Simulation summary

With PBEsol, we obtain for ZnMgO2 (P4/mmm, no. 123) (-1.5% uniaxial deformation along [100]) (remark: without LO-TO splitting) a maximum zone-center phonon frequency (no LO-TO splitting) of 489 cm⁻¹.
With r2SCAN, we obtain for SnSi4 (R3m, no. 160) (ε_biax = +1.5% in the (0001) plane, all other strains zero) a ΔE vs. the undeformed cell of 6.226 meV per atom and a mean in-plane stress (negative in compression) of 2.815 GPa.
Calculations on NbFeBa2O6 (Amm2, no. 38) (ferromagnetic configuration) with r2SCAN yield a DOS within ~0.4 eV of EF of 0.108 states/eV per atom, a spin polarization around the Fermi energy of -48.38 % and a highest spin magnetic moment among all atomic sites of 3.988 Bohr magnetons.
With PBEsol, we obtain for SnFe3 (Fm-3m, no. 225) an E_form of 0.04 eV/atom.
Calculations on PdIrSi2 (P21/m, no. 11) with LDA yield a theoretical band-gap energy of 0.00 eV.
With GFN1-xTB (tight binding), we obtain for Si5C3Ge2 (I-4m2, no. 119) ((001)-plane biaxial strain: +3%) (remark: doubtful: so small a gap may close between the k-points) a theoretical band-gap energy of 0.08 eV.
With PBE+U, we obtain for V2SrLiO6 (Cmmm, no. 65) a highest spin magnetic moment among all atomic sites of 0.680 Bohr magnetons.
With PBE+U, we obtain for Bi2Zn2MnO8 (P21/c, no. 14) a magnetic moment per atom of 0.21 μB per atom.
With PBEsol, we obtain for α-MnS (Fm-3m) (on the lattice of MgS) a magnetic moment per atom of 2.34 μB per atom.
When NbCo2 (Fd-3m) at ambient pressure is measured, the volume is 12.95 Å³/atom (diffraction). Calculations on C36 NbCo2 (P63/mmc) (at 10 GPa) with r2SCAN yield a mean atomic volume of 11.9 Å³/atom.
With PBEsol, we obtain for Ga2PSb (P-4m2) (P-4m2 order with 50% unlike pairs) (remark: doubtful: the gap is so narrow that the bands may be crossed or inverted) a theoretical band-gap energy of 0.13 eV.
With HSE06, we obtain for Bi2Sb2S3Te3 (R3m, no. 160) ((001)-plane biaxial strain: +3%) (remark: doubtful: the step to a band edge, which was taken from another method's bands, may not hold here) a theoretical band-gap energy of 0.41 eV.